Simulation summary

When orthorhombic Ca-La-Ir-Zn compound CaLaIrZn [Amm2] (-2.25% strain applied along the [001] axis) is calculated with HSEsol+SOC, the theoretical bandgap is 0.00 eV.
We ran sX-LDA on rhombohedral Ba2SrRuSe6 (barium strontium ruthenium selenide) [R-3] and found that its largest local spin magnetic moment μ_spin is 2.371 μB.
We ran PET-OMat-S+D3(BJ) (machine-learned potential) on orthorhombic ZrPtSi (zirconium platinum silicide) [Pnma] (-1% strain applied along the [001] axis) and found that its energy difference ΔE with respect to the unstrained lattice is 1.495 meV/atom and its σ (uniaxial, tension positive) is -3.026 GPa.
We ran HISS on tetragonal TaP (tantalum phosphide) [I41md] (under biaxial strain of -1.5% in the (100) plane) and found that its theoretical bandgap is 0.00 eV. As measured, unstrained TaP (I41md) has a band gap of 0 eV (metallic, no gap).
We ran vdW-DF on orthorhombic Mg2PdO3 (magnesium palladium oxide) [Immm] (shear strain of +6.75% between the [100] and [010] directions) and found that its DOS within ~0.2 eV of EF is 0.690 states/eV per atom, its energy difference ΔE with respect to the unstrained lattice is 12.17 meV/atom and its τ is 5.281 GPa.
When Na2BaBe2F8 [R-3m] (on the lattice of Na2SrBe2F8) is calculated with DFT-r2SCAN, the effective mass of electrons is 0.56 mₑ.
We ran DFT (LDA) on tetragonal Hf2GeSiO8 [P-4m2] (under biaxial strain of +0.5% in the (001) plane) and found that its theoretical bandgap is 2.54 eV.
We ran DFT-PBEsol on orthorhombic Co5Si6 (cobalt silicide) [Immm] and found that its formation energy per atom is -0.52 eV/atom.
When FeTi2Ge2 [P4/mbm] is calculated with SevenNet-0 (machine-learned potential), the frequency of the lowest Γ-point optical mode (negative values denote imaginary frequencies) is 67.15 cm^-1.
We ran MACE-MPA-0 (machine-learned potential) on KNaZnO2 [C2/m] and found that its cell volume per atom is 15.8 Å³/atom. When KNaZnO2 (P21/c) is measured, the volume is 15.13 Å³/atom (diffraction).
We ran DFT-PBEsol on trigonal MoVGaC (molybdenum vanadium gallium carbide) [P-3m1] and found that its DOS within ~0.2 eV of EF is 0.492 states/eV per atom, its Hill-averaged shear modulus GH is 115.5 GPa, its polycrystalline Young's modulus (Hill) is 289.4 GPa, its C11 is 316.7 GPa, its C12 is 80.18 GPa and its C13 is 164.7 GPa.
We ran MACE-MPA-0 (machine-learned potential) on cubic Ir-Pb compound IrPb2 [Fm-3m] and found that its incompressibility is 85 GPa.
When orthorhombic In4GaB2P7 [Imm2] (under biaxial strain of +2% in the (010) plane) is calculated with PET-MAD-S 1.6+D3(BJ) (machine-learned potential), the energy difference ΔE with respect to the unstrained lattice is 7.551 meV/atom and the mean in-plane stress (negative in compression) is 2.935 GPa.
We ran r2SCAN+D3(BJ) on hexagonal Ga2Al3B3P8 [P-6m2] and found that its formation energy per atom is 0.16 eV/atom.
When cubic Tb-Pt-Au compound TbPt4Au [F-43m] (constrained to the TbNi4Au lattice) is calculated with DFT-PBEsol, the total magnetic moment per atom is 1.05 μB per atom.
We ran DFT-PBEsol on orthorhombic Mn-Al compound Mn3Al5 [Cmmm] (under biaxial strain of +0.75% in the (001) plane) and found that its cell volume per atom is 13.5 Å³/atom.